Calculated properties

Formula & Space group & System & Theory & Result & experimental value \\
\hline
BaTlSb & P63mc & - & HSE06 & volume 39 Å³/atom & - \\
ZrNi2Ga & - & (110) film, about 8 Å thick, with In for the outermost Ga & HSE06 & density of states within about 0.2 eV of the Fermi level 0.395 states/eV per atom & - \\
α-lead monoxide & - & - & r2SCANh+SOC & calculated widest gap near the Fermi level 1.979 eV; calculated gap between filled and empty levels 1.979 eV & band gap 1.8 eV (tetragonal alpha-PbO (litharge), single crystal, reflectivity) \\
AgCsRbSb & #11 & neutral missing Ag atom (v$_{\mathrm{Ag}}$), 32-atom supercell, referenced to the pure elements & PBEsol & formation energy 1.0 eV & - \\
cobalt phosphosulfide (CoPS) & #31 & neutral antisite S on the P sublattice (S$_{\mathrm{P}}$), 24-atom supercell, referenced to the pure elements & MACE-MPA-0 (machine-learned potential) & formation energy 0.7 eV & - \\
HfCuSiAs & P4/nmm & (100) surface, 3.6 Å film & rMS-RPBEl & density of states within about 0.2 eV of the Fermi level 0.357 states/eV per atom & - \\
h-yttrium indium oxide & - & In-site Pt (Pt$_{\mathrm{In}}$), substituted fraction x = 1/6 & PBEsol+U & net spin moment of the cell 1 μB; largest spin moment on one atom 0.489 μB & - \\
Ca$_2$In$_3$ & #43 & (100) slab, thickness t = 10.8 Å & r²SCAN & density of states within about 0.2 eV of the Fermi level 0.604 states/eV per atom & - \\
IrNiScTi & #216 & - & PBEsol & density of states within about 0.2 eV of the Fermi level 0.868 states/eV per atom; mean Fermi velocity 3.406 10⁵ m/s; shear modulus (Hill average) 44.19 GPa; Young's modulus (Hill average) 122.3 GPa; elastic constant C11 209.6 GPa; elastic constant C12 159.5 GPa & - \\
Ta5NbC6 & P-3m1 & Hf substituting for Nb, 1 in 4 & PBEsol & density of states within about 0.4 eV of the Fermi level 0.301 states/eV per atom & - \\
NTiZr & #12 & (010) slab, thickness t = 6.3 Å & HSEsol & density of states within about 0.2 eV of the Fermi level 0.586 states/eV per atom & - \\
LuO$_3$Y & #148 & - & HISS & calculated band gap 6.9 eV & - \\